Simulation summary

Formula & Symmetry & Case & Method & Result & measured \\
\hline
S & P21/c & +1% biaxial strain in the (010) plane & r²SCAN+D3(BJ) & length of lattice vector a 9.815 Å; lattice parameter b 7.618 Å; unit-cell edge length c 9.411 Å; mass per unit volume 2.169 g/cc; average distance from each atom to its closest neighbor 2.002 Å; shortest S–X distance (X in the first shell) 1.973 Å & S (P21/c): a = 9.68, b = 7.641, c = 9.409 Å (163 K, X-ray structure analysis, on the paper's own axes); unstrained S (beta (monoclinic), P21/c): density 1.982 g/cm³ \\
Co$_5$Ga$_4$Al & P4/mmm & - & r2SCAN & length of lattice vector a 2.841 Å; unit-cell edge length c 14.19 Å; mass per unit volume 8.708 g/cc; average distance from each atom to its closest neighbor 2.458 Å; shortest Co–X distance (X in the first shell) 2.454 Å; distance from cobalt to the furthest atom in its first coordination sphere 2.465 Å & - \\
PdCuAsO & P4/nmm & - & r2SCAN & length of lattice vector a 3.917 Å; unit-cell edge length c 8.606 Å; mass per unit volume 6.561 g/cc; average distance from each atom to its closest neighbor 2.227 Å; shortest O–X distance (X in the first shell) 1.982 Å; distance from oxygen to the furthest atom in its first coordination sphere 1.982 Å & - \\
Co$_6$PtNi & C2/m & - & PBEsol & length of lattice vector a 7.891 Å; lattice parameter b 3.545 Å; unit-cell edge length c 7.097 Å; mass per unit volume 11.37 g/cc; average distance from each atom to its closest neighbor 2.428 Å; β (conventional cell) 116.6 degrees & - \\
ScAg$_5$ & C2/m & (010) biaxial strain, ε = -1% & r2SCAN & length of lattice vector a 9.247 Å; lattice parameter b 4.095 Å; unit-cell edge length c 5.930 Å; mass per unit volume 9.078 g/cc; average distance from each atom to its closest neighbor 2.910 Å; shortest Ag–X distance (X in the first shell) 2.907 Å & - \\
CCl$_3$F$_3$Ge & C2/m & uniaxial strain ε = +2% along [100] & HSE06+D3 & length of lattice vector a 12.38 Å; lattice parameter b 9.363 Å; unit-cell edge length c 6.396 Å; mass per unit volume 2.223 g/cc; average distance from each atom to its closest neighbor 1.713 Å; shortest F–X distance (X in the first shell) 1.341 Å & - \\
Mo$_2$CrN & P6$_3$/mmc & - & r2SCAN & length of lattice vector a 2.847 Å; unit-cell edge length c 14.62 Å; mass per unit volume 8.348 g/cc; average distance from each atom to its closest neighbor 2.310 Å & - \\